Simulation summary

Bi₃SnTa₃WO₁₆ in C2
functional: DFT-r2SCAN
volume: 13.8 Å³ per atom

BeTeO₄ in I4̄, non-spin-polarized
functional: DFT-r2SCAN
volume: 14.8 Å³ per atom

NaCu₃Pd₄O₁₂ in Im3̄
functional: DFT-r2SCAN
volume: 10.2 Å³ per atom

Pt2NiGa in P4/mmm
functional: DFT-r2SCAN
volume: 13.8 Å³ per atom

Ta₄SbSe in Cmmm
functional: DFT-r2SCAN
volume: 22.5 Å³ per atom

KSc₃₂As₂₈Te₈ in P6̄m2
functional: r2SCAN+rVV10
volume: 23.3 Å³ per atom

ThZnAsN in R-3m
functional: DFT-r2SCAN
volume: 19.5 Å³ per atom

MoFeAs₂ in Pnma
functional: DFT-r2SCAN
volume: 15.4 Å³ per atom

Sn3O4F4 in C2/c
functional: r2SCAN+rVV10
volume: 12.6 Å³ per atom

MnP-type ruthenium arsenide
functional: DFT-HSE06
volume: 14.9 Å³ per atom

K₂Sc₁₂Ge₃PS₁₁ in Ama2
functional: DFT-r2SCAN
volume: 21.4 Å³ per atom

copper vanadium selenide (Cu₃VSe₄) in Pmn2₁
functional: DFT-r2SCAN
volume: 21.1 Å³ per atom

Zn₅Al₄S₁₁ in P1
functional: DFT-r2SCAN
volume: 20.5 Å³ per atom

ordered Cd₀.₈Zn₀.₂S in R3m
functional: r2SCAN+rVV10
volume: 23.9 Å³ per atom

A-type neodymium oxide
functional: DFT-r2SCAN
volume: 15.5 Å³ per atom
experimental value: Nd2O3 (P321): volume = 15.35 Å³/atom (diffraction)

Dy₃CdO₂(BH₄)₂Br₄F in P3
functional: r2SCAN+rVV10
volume: 14.5 Å³ per atom